When C5H2N3Cl (P1, triclinic) is calculated with PBE+D3, the magnetic moment is 0.00 μB/atom. When Rb3YF6 (Fm-3m, cubic) is calculated with DFT-PBE, the magnetic moment is 0.00 μB/atom. We ran DFT-r2SCAN on Hf2N2Se (P-3m1) and found that its magnetic moment is 0.00 μB/atom. When ZnPtSeO6 (P312, trigonal) is calculated with DFT-r2SCAN, the magnetic moment is 0.00 μB/atom. We ran r²SCAN+rVV10 on RbMnFeSe3 (Ama2) and found that its magnetic moment is 0.00 μB/atom. When EuAuSi (I4_1md, tetragonal) is calculated with DFT-r2SCAN, the magnetic moment is 0.00 μB/atom. When Sr2SbF (Pmmn, orthorhombic) is calculated with DFT-r2SCAN, the magnetic moment is 0.00 μB/atom. When Ag3Co2F7 (C2/m, monoclinic) is calculated with r²SCAN+U, the magnetic moment is 0.00 μB/atom. We ran DFT-r2SCAN on NaSr3IrO6 (R-3c, rhombohedral) (remark: the magnetic order is undecided) and found that its magnetic moment is 0.18 μB/atom. We ran DFT-r2SCAN on GdGa (Cmcm, orthorhombic) and found that its magnetic moment is 3.83 μB/atom. When IrCu3H6 (P-31c, trigonal) is calculated with DFT-r2SCAN, the magnetic moment is 0.00 μB/atom. When CsLiPt (P4/nmm) is calculated with DFT-r2SCAN, the magnetic moment is 0.00 μB/atom. We ran r²SCAN+U on CdFeF4 (I4_1/a, tetragonal) and found that its magnetic moment is 0.00 μB/atom. When NaGe2MoO6 (C2/c, monoclinic) is calculated with r²SCAN+rVV10, the magnetic moment is 0.30 μB/atom. We ran DFT-r2SCAN on ThRhSn (Pnma, orthorhombic) and found that its magnetic moment is 0.00 μB/atom. When pyrochlore Tm2Mn2O7 is calculated with r²SCAN+U (remark: 4f moments left out), the magnetic moment is 0.55 μB/atom. In experiments on it, the saturation moment per atom is 0.8636 μB (powder, 5 K, magnetization versus field). When CuNbF6 (R-3, rhombohedral) is calculated with B3LYP, the magnetic moment is 0.00 μB/atom. We ran r²SCAN+rVV10 on double perovskite Cs2BiInCl6 and found that its magnetic moment is 0.00 μB/atom. We ran PBE0 on Mg5B6O14 (C2/c, monoclinic) and found that its magnetic moment is 0.00 μB/atom. We ran DFT-HSE06 on Hg2PtF6 (I4/mmm, tetragonal) and found that its magnetic moment is 0.00 μB/atom. We ran DFT-r2SCAN on La2O(CN2)2 (C2/m, monoclinic) and found that its magnetic moment is 0.00 μB/atom. When Cs2LiVO4 (F-43m, cubic) is calculated with DFT-r2SCAN, the magnetic moment is 0.00 μB/atom. We ran r²SCAN+rVV10 on KNaPbCl6 (P-31c, trigonal) and found that its magnetic moment is 0.00 μB/atom. We ran r²SCAN+rVV10 on AgRuF7 (P2_1/m, monoclinic) and found that its magnetic moment is 0.00 μB/atom.